Simulation summary

rhombohedral HfSc8P6 (R-3, rhombohedral), under 1.5 GPa pressure by PET-OMAD-S (machine-learned potential) -> C44 55.28 GPa, Hill-averaged Poisson ratio 0.252, longitudinal sound speed in the polycrystalline material 4.907 km s⁻¹, speed of sound (shear waves, polycrystal) 2.824 km s⁻¹, Debye temperature ΘD from the average sound velocity 346.7 K
orthorhombic SnO2 (Pbca, orthorhombic) by rSCAN -> mean atomic volume 12.6 A^3/atom; vs measured: SnO2 (P42/mnm): volume 11.92 Å³/atom (diffraction)
monoclinic Pt2Zr2Se5Te3 (Pm, monoclinic) by rev-vdW-DF2 -> mean distance between the zirconium site and the 8 closest atoms 2.886 angstrom
trigonal ZrPt2S3Te3 (P3m1, trigonal), in the unit cell of Hf2ZrS3Te3 by rev-vdW-DF2 -> mean density of states in a window of roughly ±0.2 eV centred on EF 0.420 states/eV per atom